K₂Cu₃Se₃ (potassium copper selenide) (C2/m)
functional: r2SCAN+rVV10
formation energy: -0.69 eV/atom

Hf₂MoO₆ (hafnium molybdenum oxide) (Pbcn), temperature: 300
functional: Boltzmann equation in r2SCAN+U
remark: without scattering by spins
mean lattice thermal conductivity in r2SCAN+U at 300 K: 7.91 W/(m K)
lattice thermal conductivity in its worst direction at 300 K by the Boltzmann equation in r2SCAN+U: 6.92 W/(m K)
ratio of the best direction's lattice thermal conductivity to the worst's at 300 K by the Boltzmann equation in r2SCAN+U: 1.32

Ta-Mn-Ga-Sn compound TaMn₁₁Ga₃Sn (Pm3̄m)
functional: r²SCAN
formation energy: -0.13 eV/atom

Cu₃In₂GaO₆ (copper indium gallium oxide) (P6₃/mcm)
functional: r2SCAN+U
density: 6.37 g/cm³
energy above competing phases: 20 meV/atom

CaHf₅TiTaCo₇Sb₇As (R3m), temperature: 300
functional: Boltzmann equation in PET-MAD, on a structure that the potential relaxed and DFT didn't
share of the lattice thermal conductivity that is tunnelling between modes at 300 K by the Boltzmann equation in a learned potential: 4.56 %
share of the heat-carrying phonons' scattering that is by four-phonon collisions at 300 K by the Boltzmann equation in a learned potential: 3.8 %
free path beyond which half of the heat is carried at 300 K by the Boltzmann equation in a learned potential: 41.5 nm
lattice thermal conductivity along a at 300 K by the Boltzmann equation in a learned potential: 7.78 W/(m K)
lattice thermal conductivity along b at 300 K by the Boltzmann equation in a learned potential: 7.78 W/(m K)
lattice thermal conductivity along c at 300 K by the Boltzmann equation in a learned potential: 2.12 W/(m K)

Cd₂ZnO₃ (cadmium zinc oxide) (Cmc2₁)
functional: HSE06+D3
remark: with a line 96% as strong at 325 cm⁻¹
frequency of the strongest infrared line in HSE06: 383 cm⁻¹

MgAgSb (magnesium silver antimonide) (I4̄c2), temperature: 300
functional: r2SCAN+rVV10
lattice thermal conductivity in its best direction at 300 K by the Boltzmann equation in r2SCAN: 0.57 W/(m K)
mean lattice thermal conductivity with one isotope of each element at 300 K by the Boltzmann equation in r2SCAN: 0.55 W/(m K)
share of the heat-carrying phonons' scattering that is by four-phonon collisions at 300 K by the Boltzmann equation in r2SCAN: 23.0 %
free path beyond which half of the heat is carried at 300 K by the Boltzmann equation in r2SCAN: 9.6 nm
lattice thermal conductivity along a at 300 K by the Boltzmann equation in r2SCAN: 0.53 W/(m K)
lattice thermal conductivity along b at 300 K by the Boltzmann equation in r2SCAN: 0.53 W/(m K)
measured: thermal conductivity 0.85 W/(m K) (300 K, less the electrons' part, fit to measured lattice thermal conductivity)

K₆Mg₃As₄S₁₄ (I2₁3), (211) face
functional: r²SCAN
remark: may be polar
surface energy: 0.46 J/m2

Ba₂Hf₂(O₂)F₁₀ (C2/m)
functional: HSE06
theoretical least direct gap: 6.05 eV

Ta-W compound TaW₆ (R3̄m)
functional: r2SCAN+D4
net magnetic moment: 0.00 μB/atom

WC-type TaAs
functional: r²SCAN
net magnetic moment: 0.00 μB/atom

Ni-Rh-Ir compound Ni₂RhIr₂ (C2/m)
functional: r2SCAN+rVV10
width of the hyperbolic range of photon energy: 0.00 eV
chroma C*: 2
lightness L*: 90
redness a*: -1
yellowness b*: 2
least plasma energy over polarisations: 4.16 eV

NaGaSb₄ (sodium gallium antimonide) (F222)
functional: HSE06
theoretical band gap: 1.00 eV

BiMnTiO₅ (bismuth manganese titanium oxide) (Pbam), temperature: 300
functional: Boltzmann equation in the hybrid HSE06
remark: without scattering by spins
mean lattice thermal conductivity at 300 K by the Boltzmann equation in HSE06: 2.17 W/(m K)
lattice thermal conductivity in its worst direction at 300 K by the Boltzmann equation in HSE06: 1.76 W/(m K)
ratio of the best direction's lattice thermal conductivity to the worst's at 300 K by the Boltzmann equation in HSE06: 1.57

TlLaO₂ (thallium lanthanum oxide) (R3̄m)
functional: r2SCANh
remark: without LO-TO splitting
highest zone-center phonon frequency: 422 cm-1

Hg3W4Mo2Se12 (C2/m)
functional: r2SCAN+rVV10
volume: 21.8 Å³/atom

Na₄ZnO₃ (sodium zinc oxide) (Cc)
functional: r²SCAN
volume: 14.7 Å³/atom

CaAl2SiS6 (P1)
functional: HSE06
highest vibration at Γ, without the longitudinal shift, in HSE06: 564 cm⁻¹
scattering efficiency of the strongest Raman line above 50 cm⁻¹ in HSE06: 354.0 10⁻⁹ per cm and steradian
scattering efficiency of all the Raman lines above 50 cm⁻¹, longitudinal ones aside, in HSE06: 1076.1 10⁻⁹ per cm and steradian
share of the strongest Raman line in the spectrum's area, in HSE06: 33 %
frequency of the strongest Raman line in HSE06: 318 cm⁻¹

BaSrZnMoO₆ (F4̄3m)
functional: PBEsol
density: 6.30 g/cm³
energy above competing phases: 13 meV/atom

Li₂LaScHg₂Sb₄ (P3̄m1), temperature: 300, bands: hse06, doping: 20
functional: Boltzmann transport with scattering in proportion to the density of states (r2SCAN's bands fitted to HSE06's, with spin-orbit coupling)
Seebeck coefficient with 10²⁰ electrons per cm³ at 300 K, with scattering in proportion to the density of states: -53 μV/K
Seebeck coefficient with 10²⁰ holes per cm³ at 300 K, with scattering in proportion to the density of states: 17 μV/K

Zr-Ti-Ru-Sn compound ZrTiRu₄Sn₂ (P4/mmm)
functional: HSE06
net magnetic moment: 0.00 μB/atom

Hf-Os compound HfOs (Pm3̄m)
functional: r²SCAN
formation energy: -0.77 eV/atom
measured: formation enthalpy -93.4 kJ/mol

Ge3SiO8 (Cmmm)
functional: HSEsol
theoretical band gap: 4.74 eV

Au₆Sn₇Si₃P₁₂ (Cmm2)
functional: HSE06
theoretical least direct gap: 0.59 eV

Ti₄CN₂ (Cmmm), spin-orbit: if heavy
functional: isotropic Eliashberg theory in r2SCAN
superconducting temperature by isotropic Eliashberg theory in r2SCAN, with any correction for spin-orbit coupling: 0.0 K

SnTa₂MoSe₃S₃ (P6₃)
functional: HSEsol
formation energy: -0.98 eV/atom

Zr6Al5C9 (P63/mmc)
functional: r2SCAN+rVV10
width of the clear window above the lowest plasmon: 0.00 eV
width of the hyperbolic range of photon energy: 0.61 eV
chroma C*: 16
lightness L*: 62
redness a*: 16
yellowness b*: 1

SrAcGaTiO₆ (P4/nmm), (112) face
functional: r²SCAN
surface energy: 1.39 J/m2

Li₂ThAs₂ (lithium thorium arsenide) (P3̄m1)
functional: HSE06
complexity factor of the holes in HSE06: 1.1
hole mass in HSE06, in the lightest direction: 0.36 mₑ
hole mass in HSE06, in the heaviest direction: 1.43 mₑ
least vertical distance from the holes' band to the next, near its edge, in HSE06: 0.13 eV
assured complexity factor of the holes in HSE06: 1.1
assured density-of-states mass of the holes in HSE06: 0.49 mₑ

Ga₂Al₂GeO₈ (C2/m)
functional: HSE06
theoretical band gap: 4.97 eV

Ni(ClO₃)₂ (P2₁/c)
functional: r2SCAN+U
bulk modulus: 24 GPa

BeAl2Te4 (Amm2)
functional: r2SCAN+rVV10
volume: 29.5 Å³/atom